First-principles data

formula, space group, system, functional, remark, calculated band gap [eV], observed
Si3CGe2, I-4m2, -, HSEsol, -, 0.00, -
HfZrCSe, R3m, -, DFT (r2SCAN), -, 0.00, -
K2GeBr4, C2/m, -, hybrid DFT (HSE06), -, 3.16, -
SnGe2STe2, P3m1, P = 4 GPa, DFT (LDA), -, 0.31, -
Ag2ZnSnS4, I-42m, -, B3PW91, -, 1.69, -
HfRu2In, P4/mmm, -, PBEsol+DMFT, -, 0.00, -
Cs2BaCd2Se4, C2/m, -, DFT (LDA), -, 1.21, -
zinc metasilicate, Amm2, -, CAM-B3LYP, -, 8.06, -
VAgZn2, P4/mmm, -, HISS+SOC, -, 0.00, -
RbAlC2O6, R-3, -, hybrid DFT (HSE06), -, 6.76, -
palladium diselenide, Pnnm, -, WC, -, 0.00, "PdSe2 (layered pentagonal, Pbca): band gap = 0.5 eV (optical transmission and reflection)"
Mg5CdTeS2Se3, Pmm2, -, HISS, -, 1.44, -
MgIn2HfO6, R3, -, hybrid DFT (HSE06), -, 4.23, -
ordered Sn0.25Si0.75, R-3m, (0001) plane strained biaxially by +3%, DFT (PBEsol), -, 0.00, -
Ta2WZrC4, Cmmm, in the Ta2WTiC4 lattice, hybrid DFT (HSE06), -, 0.00, -
LiAgZnBr4, I-4, -, LAK, -, 3.34, -
ordered TaW0.5Mo0.5, P4/mmm, -, HSE12s, -, 0.00, -
monoclinic calcium carbide-III, -, -, DD-r2SCANH, -, 4.28, -
A15 V3Co, -, -, hybrid DFT (HSE06), -, 0.00, -
Na2LaScSeS3, Pm, in the Na2YScSeS3 lattice, PBE0, -, 3.26, -
Ba2HfSe4, I4/mmm, (001) plane strained biaxially by +1.5%, mBJ, -, 1.00, -
YTiInAl, P4mm, on the lattice of YScInAl, DFT (PBEsol), -, 0.00, -
strontium metavanadate, C2/m, (010) plane strained biaxially by +1.6%, hybrid DFT (HSE06), -, 4.16, -
BeAg2PbO4, I-4, -, hybrid DFT (HSE06), doubtful, 0.66, -
Er2ScInO, P4/mmm, -, hybrid DFT (HSE06), -, 0.00, -
Ga3Al2AsSb4, Imm2, uniaxially strained by -1.5% along [010], GW (G0W0@HSE06), -, 1.27, -
Cu2GaBTe4, I-4, -, DFT (r2SCAN), -, 1.02, -
BaSrCa2Bi2O, I4mm, -, vdW-DF3-opt2, -, 0.56, -
magnesium orthosilicate, Fd-3m, -, DFT (LDA), -, 5.09, "Mg2SiO4 (forsterite, olivine, Pnma): band gap = 8.8 eV (approximate)"
Ga, R-3m, -, MS-PBEl, -, 0.00, "Ga (phase not stated): band gap = 0 eV (a metal, no gap)"
In6ZnGeN8, P-42m, -, DFT (r2SCAN), -, 0.00, -
Al3BNP3, Cm, P = 4 GPa, DD-r2SCANH, -, 1.03, -